Computed values

Ca$_3$SbN (Pm$\bar{3}$m) by r2SCAN, of the electrons alone, at long wavelengths -> n 2.938, birefringence Δn 0.000
SnCdF$_6$ (R$\bar{3}$) by DD-r2SCANH with spin-orbit coupling -> DD-r²SCANH E$_g$(min. direct) − E$_g$(fundamental) 0.00 eV
CaBa$_2$Br$_6$ (P$\bar{6}$2m) by r2SCAN, of the electrons alone -> birefringence Δn 0.037, n 1.910
Pd$_2$SbPo (P$\bar{6}$m2) by r2SCAN, for the best-conducting or the mean polarisation -> energy ħω_pl of the lowest plasma resonance (highest-conductivity or mean polarisation) 14.15 eV
cadmium cyanamide (R$\bar{3}$m) by HSE06 -> atomic volume 13.3 Å³ per atom [measured: volume 13.10 Å³/atom (diffraction)]
ZrLiS$_2$ (P$\bar{3}$m1) by PBEsol -> computed band gap E$_g$ 0.00 eV
GaInNa$_2$Te$_4$ (I$\bar{4}$) by DD-r2SCANH with spin-orbit coupling -> DD-r²SCANH E$_g$(min. direct) − E$_g$(fundamental) 0.00 eV
α-tribasic sodium phosphate by HSE06 -> computed smallest direct gap 6.18 eV